Simulation summary

formula & space group & theory & remark & result & experiment \\
\hline
Mg3IrO6 & R-3 & DFT-r2SCAN & without scattering by spins & κ_ph,a (300 K, r2SCAN BTE) 5.59 W/m·K; r2SCAN lattice thermal conductivity κ_L in the b direction at room temperature from the phonon Boltzmann equation 5.59 W/m·K; phonon thermal conductivity along the c axis at room temperature from r2SCAN Boltzmann transport calculations 5.12 W/m·K; lattice contribution to the thermal conductivity at room temperature (directional average, single isotope per element, r2SCAN + BTE) 5.45 W/m·K; lattice thermal conductivity along the most conductive direction at room temperature (BTE, r2SCAN) 5.59 W/m·K & - \\
NaSb & P21/c & DFT-r2SCAN & - & κ_ph,a (300 K, r2SCAN BTE) 0.55 W/m·K; r2SCAN lattice thermal conductivity κ_L in the b direction at room temperature from the phonon Boltzmann equation 1.05 W/m·K; phonon thermal conductivity along the c axis at room temperature from r2SCAN Boltzmann transport calculations 0.54 W/m·K; phonon MFP at 50% of cumulative κ_L at room temperature from the Boltzmann transport equation with r2SCAN 14.9 nm; lattice contribution to the thermal conductivity at room temperature (directional average, single isotope per element, r2SCAN + BTE) 0.72 W/m·K; Γ_4ph/Γ_total of heat-carrying phonons at room temperature (r2SCAN, BTE) 8.6 % & - \\
scheelite-type yttrium orthovanadate & - & DFT-r2SCAN & - & κ_ph,a (300 K, r2SCAN BTE) 8.00 W/m·K; r2SCAN lattice thermal conductivity κ_L in the b direction at room temperature from the phonon Boltzmann equation 8.00 W/m·K; phonon thermal conductivity along the c axis at room temperature from r2SCAN Boltzmann transport calculations 6.43 W/m·K; phonon MFP at 50% of cumulative κ_L at room temperature from the Boltzmann transport equation with r2SCAN 24.6 nm; lattice contribution to the thermal conductivity at room temperature (directional average, single isotope per element, r2SCAN + BTE) 7.48 W/m·K; Γ_4ph/Γ_total of heat-carrying phonons at room temperature (r2SCAN, BTE) 3.2 % & YVO4 (I41/amd): thermal conductivity 8.9 W/(m K) (in the basal plane, 295 K, quasi-one-dimensional flash method), thermal conductivity 9.5 W/(m K) (single crystal, along c, undoped, approximate literature average) \\
lithium metaaluminate (LiAlO2) & P4_12_12 & DFT-r2SCAN & - & κ_ph,a (300 K, r2SCAN BTE) 17.20 W/m·K; r2SCAN lattice thermal conductivity κ_L in the b direction at room temperature from the phonon Boltzmann equation 17.20 W/m·K; phonon thermal conductivity along the c axis at room temperature from r2SCAN Boltzmann transport calculations 21.59 W/m·K; phonon MFP at 50% of cumulative κ_L at room temperature from the Boltzmann transport equation with r2SCAN 75.7 nm; lattice contribution to the thermal conductivity at room temperature (directional average, single isotope per element, r2SCAN + BTE) 18.84 W/m·K; Γ_4ph/Γ_total of heat-carrying phonons at room temperature (r2SCAN, BTE) 4.8 % & thermal conductivity 13.5 W/(m K) (300 K, experimental value quoted from Ortiz et al.) \\
Y5BiP4 & R-3m & r²SCAN+rVV10 & without scattering by electrons; metallic, and in good metals electrons carry most of the heat; the lattice part leaves out scattering by electrons, so may be too high & κ_ph,a (300 K, r2SCAN BTE) 8.68 W/m·K; r2SCAN lattice thermal conductivity κ_L in the b direction at room temperature from the phonon Boltzmann equation 8.68 W/m·K; phonon thermal conductivity along the c axis at room temperature from r2SCAN Boltzmann transport calculations 5.07 W/m·K; lattice contribution to the thermal conductivity at room temperature (directional average, single isotope per element, r2SCAN + BTE) 7.48 W/m·K; lattice thermal conductivity along the most conductive direction at room temperature (BTE, r2SCAN) 8.68 W/m·K & - \\
AgCuHgSiTe4 & I-4 & DFT-r2SCAN & - & κ_ph,a (300 K, r2SCAN BTE) 1.27 W/m·K; r2SCAN lattice thermal conductivity κ_L in the b direction at room temperature from the phonon Boltzmann equation 1.27 W/m·K; phonon thermal conductivity along the c axis at room temperature from r2SCAN Boltzmann transport calculations 1.27 W/m·K; phonon MFP at 50% of cumulative κ_L at room temperature from the Boltzmann transport equation with r2SCAN 96.0 nm; lattice contribution to the thermal conductivity at room temperature (directional average, single isotope per element, r2SCAN + BTE) 1.29 W/m·K; Γ_4ph/Γ_total of heat-carrying phonons at room temperature (r2SCAN, BTE) 22.9 % & - \\
HgGa4As4Se & R3m & r²SCAN+rVV10 & - & κ_ph,a (300 K, r2SCAN BTE) 5.18 W/m·K; r2SCAN lattice thermal conductivity κ_L in the b direction at room temperature from the phonon Boltzmann equation 5.18 W/m·K; phonon thermal conductivity along the c axis at room temperature from r2SCAN Boltzmann transport calculations 0.93 W/m·K; phonon MFP at 50% of cumulative κ_L at room temperature from the Boltzmann transport equation with r2SCAN 18.4 nm; lattice contribution to the thermal conductivity at room temperature (directional average, single isotope per element, r2SCAN + BTE) 3.82 W/m·K; Γ_4ph/Γ_total of heat-carrying phonons at room temperature (r2SCAN, BTE) 20.1 % & - \\
NaLuTe2 & R-3m & r²SCAN+rVV10 & - & κ_ph,a (300 K, r2SCAN BTE) 2.86 W/m·K; r2SCAN lattice thermal conductivity κ_L in the b direction at room temperature from the phonon Boltzmann equation 2.86 W/m·K; phonon thermal conductivity along the c axis at room temperature from r2SCAN Boltzmann transport calculations 1.33 W/m·K; phonon MFP at 50% of cumulative κ_L at room temperature from the Boltzmann transport equation with r2SCAN 15.9 nm; lattice contribution to the thermal conductivity at room temperature (directional average, single isotope per element, r2SCAN + BTE) 2.38 W/m·K; Γ_4ph/Γ_total of heat-carrying phonons at room temperature (r2SCAN, BTE) 13.5 % & - \\
SrCu2GeS4 & P3_221 & r²SCAN+rVV10 & - & κ_ph,a (300 K, r2SCAN BTE) 1.96 W/m·K; r2SCAN lattice thermal conductivity κ_L in the b direction at room temperature from the phonon Boltzmann equation 1.96 W/m·K; phonon thermal conductivity along the c axis at room temperature from r2SCAN Boltzmann transport calculations 1.80 W/m·K; phonon MFP at 50% of cumulative κ_L at room temperature from the Boltzmann transport equation with r2SCAN 53.0 nm; lattice contribution to the thermal conductivity at room temperature (directional average, single isotope per element, r2SCAN + BTE) 1.92 W/m·K; Γ_4ph/Γ_total of heat-carrying phonons at room temperature (r2SCAN, BTE) 8.5 % & - \\
Sr2Ca2Sb2O & I4/mmm & r²SCAN+rVV10 & - & κ_ph,a (300 K, r2SCAN BTE) 5.77 W/m·K; r2SCAN lattice thermal conductivity κ_L in the b direction at room temperature from the phonon Boltzmann equation 5.77 W/m·K; phonon thermal conductivity along the c axis at room temperature from r2SCAN Boltzmann transport calculations 2.05 W/m·K; phonon MFP at 50% of cumulative κ_L at room temperature from the Boltzmann transport equation with r2SCAN 27.4 nm; lattice contribution to the thermal conductivity at room temperature (directional average, single isotope per element, r2SCAN + BTE) 4.57 W/m·K; Γ_4ph/Γ_total of heat-carrying phonons at room temperature (r2SCAN, BTE) 16.3 % & - \\
La3AlS6 & Cmc2_1 & DFT-r2SCAN & - & κ_ph,a (300 K, r2SCAN BTE) 3.01 W/m·K; r2SCAN lattice thermal conductivity κ_L in the b direction at room temperature from the phonon Boltzmann equation 2.40 W/m·K; phonon thermal conductivity along the c axis at room temperature from r2SCAN Boltzmann transport calculations 3.50 W/m·K; phonon MFP at 50% of cumulative κ_L at room temperature from the Boltzmann transport equation with r2SCAN 73.6 nm; lattice contribution to the thermal conductivity at room temperature (directional average, single isotope per element, r2SCAN + BTE) 2.98 W/m·K; Γ_4ph/Γ_total of heat-carrying phonons at room temperature (r2SCAN, BTE) 4.3 % & - \\
defect chalcopyrite manganese gallium selenide & - & DFT-r2SCAN & without scattering by spins & κ_ph,a (300 K, r2SCAN BTE) 5.67 W/m·K; r2SCAN lattice thermal conductivity κ_L in the b direction at room temperature from the phonon Boltzmann equation 5.67 W/m·K; phonon thermal conductivity along the c axis at room temperature from r2SCAN Boltzmann transport calculations 8.05 W/m·K; lattice contribution to the thermal conductivity at room temperature (directional average, single isotope per element, r2SCAN + BTE) 6.59 W/m·K; lattice thermal conductivity along the most conductive direction at room temperature (BTE, r2SCAN) 8.05 W/m·K & - \\
LiCuIn2Te4 & I-4 & r²SCAN+rVV10 & - & κ_ph,a (300 K, r2SCAN BTE) 5.46 W/m·K; r2SCAN lattice thermal conductivity κ_L in the b direction at room temperature from the phonon Boltzmann equation 5.46 W/m·K; phonon thermal conductivity along the c axis at room temperature from r2SCAN Boltzmann transport calculations 5.45 W/m·K; phonon MFP at 50% of cumulative κ_L at room temperature from the Boltzmann transport equation with r2SCAN 143.6 nm; lattice contribution to the thermal conductivity at room temperature (directional average, single isotope per element, r2SCAN + BTE) 5.53 W/m·K; Γ_4ph/Γ_total of heat-carrying phonons at room temperature (r2SCAN, BTE) 21.5 % & - \\
PbCu2CdTe3S & Cm & r²SCAN+rVV10 & without scattering by electrons & κ_ph,a (300 K, r2SCAN BTE) 3.39 W/m·K; r2SCAN lattice thermal conductivity κ_L in the b direction at room temperature from the phonon Boltzmann equation 3.32 W/m·K; phonon thermal conductivity along the c axis at room temperature from r2SCAN Boltzmann transport calculations 2.79 W/m·K; lattice contribution to the thermal conductivity at room temperature (directional average, single isotope per element, r2SCAN + BTE) 3.04 W/m·K; lattice thermal conductivity along the most conductive direction at room temperature (BTE, r2SCAN) 3.40 W/m·K & - \\
ordered Ga0.5Al0.5Bi & R3m & r²SCAN+rVV10 & without scattering by electrons; metallic, and in good metals electrons carry most of the heat; the lattice part leaves out scattering by electrons, so may be too high & κ_ph,a (300 K, r2SCAN BTE) 17.78 W/m·K; r2SCAN lattice thermal conductivity κ_L in the b direction at room temperature from the phonon Boltzmann equation 17.78 W/m·K; phonon thermal conductivity along the c axis at room temperature from r2SCAN Boltzmann transport calculations 16.39 W/m·K; lattice contribution to the thermal conductivity at room temperature (directional average, single isotope per element, r2SCAN + BTE) 17.38 W/m·K; lattice thermal conductivity along the most conductive direction at room temperature (BTE, r2SCAN) 17.78 W/m·K & - \\
AlSiO3 & P-31m & DFT-r2SCAN & - & κ_ph,a (300 K, r2SCAN BTE) 93.58 W/m·K; r2SCAN lattice thermal conductivity κ_L in the b direction at room temperature from the phonon Boltzmann equation 93.58 W/m·K; phonon thermal conductivity along the c axis at room temperature from r2SCAN Boltzmann transport calculations 43.12 W/m·K; phonon MFP at 50% of cumulative κ_L at room temperature from the Boltzmann transport equation with r2SCAN 233.6 nm; lattice contribution to the thermal conductivity at room temperature (directional average, single isotope per element, r2SCAN + BTE) 77.15 W/m·K; Γ_4ph/Γ_total of heat-carrying phonons at room temperature (r2SCAN, BTE) 2.0 % & - \\
chalcopyrite zinc silicon arsenide & - & r²SCAN+rVV10 & - & κ_ph,a (300 K, r2SCAN BTE) 23.58 W/m·K; r2SCAN lattice thermal conductivity κ_L in the b direction at room temperature from the phonon Boltzmann equation 23.58 W/m·K; phonon thermal conductivity along the c axis at room temperature from r2SCAN Boltzmann transport calculations 21.09 W/m·K; phonon MFP at 50% of cumulative κ_L at room temperature from the Boltzmann transport equation with r2SCAN 275.0 nm; lattice contribution to the thermal conductivity at room temperature (directional average, single isotope per element, r2SCAN + BTE) 23.67 W/m·K; Γ_4ph/Γ_total of heat-carrying phonons at room temperature (r2SCAN, BTE) 10.2 % & thermal conductivity 14 W/(m K) (298 K), thermal conductivity 14 W/(m K) (300 K) \\
InGaSnO5 & P2/m & DFT-r2SCAN & - & κ_ph,a (300 K, r2SCAN BTE) 9.35 W/m·K; r2SCAN lattice thermal conductivity κ_L in the b direction at room temperature from the phonon Boltzmann equation 24.47 W/m·K; phonon thermal conductivity along the c axis at room temperature from r2SCAN Boltzmann transport calculations 7.90 W/m·K; phonon MFP at 50% of cumulative κ_L at room temperature from the Boltzmann transport equation with r2SCAN 92.8 nm; lattice contribution to the thermal conductivity at room temperature (directional average, single isotope per element, r2SCAN + BTE) 14.23 W/m·K; Γ_4ph/Γ_total of heat-carrying phonons at room temperature (r2SCAN, BTE) 5.0 % & - \\
La3YO6 & Ia-3 & DFT-r2SCAN & - & κ_ph,a (300 K, r2SCAN BTE) 6.42 W/m·K; r2SCAN lattice thermal conductivity κ_L in the b direction at room temperature from the phonon Boltzmann equation 6.42 W/m·K; phonon thermal conductivity along the c axis at room temperature from r2SCAN Boltzmann transport calculations 6.42 W/m·K; phonon MFP at 50% of cumulative κ_L at room temperature from the Boltzmann transport equation with r2SCAN 87.9 nm; lattice contribution to the thermal conductivity at room temperature (directional average, single isotope per element, r2SCAN + BTE) 6.42 W/m·K; Γ_4ph/Γ_total of heat-carrying phonons (r2SCAN, 300 K) 2.59 % & - \\
sodium monophosphide (NaP) & P2_12_12_1 & DFT-r2SCAN & - & κ_ph,a (300 K, r2SCAN BTE) 1.35 W/m·K; r2SCAN lattice thermal conductivity κ_L in the b direction at room temperature from the phonon Boltzmann equation 0.87 W/m·K; phonon thermal conductivity along the c axis at room temperature from r2SCAN Boltzmann transport calculations 0.91 W/m·K; phonon MFP at 50% of cumulative κ_L at room temperature from the Boltzmann transport equation with r2SCAN 5.3 nm; lattice contribution to the thermal conductivity at room temperature (directional average, single isotope per element, r2SCAN + BTE) 1.04 W/m·K; Γ_4ph/Γ_total of heat-carrying phonons at room temperature (r2SCAN, BTE) 15.9 % & - \\
zinc chromate (ZnCrO4) & Cmcm & DFT-r2SCAN & - & κ_ph,a (300 K, r2SCAN BTE) 6.01 W/m·K; r2SCAN lattice thermal conductivity κ_L in the b direction at room temperature from the phonon Boltzmann equation 3.94 W/m·K; phonon thermal conductivity along the c axis at room temperature from r2SCAN Boltzmann transport calculations 3.68 W/m·K; phonon MFP at 50% of cumulative κ_L at room temperature from the Boltzmann transport equation with r2SCAN 18.2 nm; lattice contribution to the thermal conductivity at room temperature (directional average, single isotope per element, r2SCAN + BTE) 4.59 W/m·K; Γ_4ph/Γ_total of heat-carrying phonons at room temperature (r2SCAN, BTE) 8.2 % & - \\
MgCdZn2Se4 & I-42m & r²SCAN+rVV10 & - & κ_ph,a (300 K, r2SCAN BTE) 7.31 W/m·K; r2SCAN lattice thermal conductivity κ_L in the b direction at room temperature from the phonon Boltzmann equation 7.31 W/m·K; phonon thermal conductivity along the c axis at room temperature from r2SCAN Boltzmann transport calculations 6.58 W/m·K; phonon MFP at 50% of cumulative κ_L at room temperature from the Boltzmann transport equation with r2SCAN 120.5 nm; lattice contribution to the thermal conductivity at room temperature (directional average, single isotope per element, r2SCAN + BTE) 7.30 W/m·K; Γ_4ph/Γ_total of heat-carrying phonons at room temperature (r2SCAN, BTE) 16.4 % & - \\
Ca6Sn2NF & Fm-3m & DFT-r2SCAN & - & κ_ph,a (300 K, r2SCAN BTE) 3.48 W/m·K; r2SCAN lattice thermal conductivity κ_L in the b direction at room temperature from the phonon Boltzmann equation 3.48 W/m·K; phonon thermal conductivity along the c axis at room temperature from r2SCAN Boltzmann transport calculations 3.48 W/m·K; phonon MFP at 50% of cumulative κ_L at room temperature from the Boltzmann transport equation with r2SCAN 18.7 nm; lattice contribution to the thermal conductivity at room temperature (directional average, single isotope per element, r2SCAN + BTE) 3.54 W/m·K; Γ_4ph/Γ_total of heat-carrying phonons at room temperature (r2SCAN, BTE) 15.6 % & - \\
ordered BeTe0.75Se0.25 & P-4m2 & DFT-r2SCAN & - & κ_ph,a (300 K, r2SCAN BTE) 44.35 W/m·K; r2SCAN lattice thermal conductivity κ_L in the b direction at room temperature from the phonon Boltzmann equation 44.35 W/m·K; phonon thermal conductivity along the c axis at room temperature from r2SCAN Boltzmann transport calculations 30.46 W/m·K; phonon MFP at 50% of cumulative κ_L at room temperature from the Boltzmann transport equation with r2SCAN 119.9 nm; lattice contribution to the thermal conductivity at room temperature (directional average, single isotope per element, r2SCAN + BTE) 54.80 W/m·K; Γ_4ph/Γ_total of heat-carrying phonons at room temperature (r2SCAN, BTE) 6.3 % & - \\